Compound  Space group  System  observed  Method  Remark  Result
NbZrC₂  R3̄m  -  -  HSE06  -  theoretical band-gap energy 0.0 eV
Ag₃ZnBa  I4mm  -  -  LDA  -  V/N 22 Å3/atom
Al₃CuPtRu  Amm2  -  -  BEEF-vdW  -  theoretical band-gap energy 0.0 eV
SiS₂ (silicon disulfide)  P3₂21  external pressure of 4.5 GPa  SiS2 (I-42d) at ambient pressure: volume 21.34 Å³/atom (diffraction)  LDA  -  V/N 18 Å3/atom
BiScKCsTe₄  P2/m  -  -  PBEsol  -  total (electronic + ionic) dielectric constant 21
Al₆Ga₃ZrHf₂  Fmmm  -  -  PET-MAD-S 1.6 (machine-learned potential)  -  V/N 17 Å3/atom
Mg₂BC₂  I4/mmm  -  -  HSE06  -  V/N 11 Å3/atom
Cu₃Pt₂  R3̄m  -  -  LDA (VWN)  -  mean density of states in a window of roughly ±0.2 eV centred on EF 0.376 states/eV per atom
zinc-blende BP  F-43m  -3% biaxial strain in the (110) plane, other dimensions held  -  BLYP  -  strain energy per atom 29.82 meV atom⁻¹; direction-averaged in-plane stress σip (positive for tension) -13.83 GPa
ZnCaBa₂O₄  Cmmm  -  -  LDA  -  maximum zone-centre vibrational frequency of the computational cell 485.8 cm-1
GeTe₂ (germanium ditelluride)  Fdd2  +1.5% (001) biaxial strain  -  DD-r2SCANH  -  theoretical lowest direct band-gap energy E_dir 1.589 eV
BaPtZn2Ge  I4mm  -  -  PET-OMat-S (machine-learned potential)  -  elastic tensor component C44 26.38 GPa; Poisson's ratio (Hill) 0.334; polycrystalline longitudinal sound velocity 3.354 km s⁻¹; polycrystalline transverse sound velocity 1.676 km s⁻¹; Debye temperature (elastic) 199.8 K
AuF₂ (gold difluoride)  Cmce  -2% [001] uniaxial strain  -  HSE06+D3(BJ)  -  V/N 16 Å3/atom
ordered Sn₀.₅Ge₀.₅  F4̄3m  -  -  SCAN  doubtful: it includes the strain energy of another functional's geometry  ΔE_mix vs. Fd3̄m Ge and Fd3̄m Sn 46.68 meV atom⁻¹
Au₅MgAs  P4/mmm  keeping the MgPt₅As lattice  -  r2SCAN  without LO-TO splitting  ω_max(Γ) 296 cm-1
Ga₅PdSc₃  P6̄2m  -  -  HISS+SOC  -  V/N 17 Å3/atom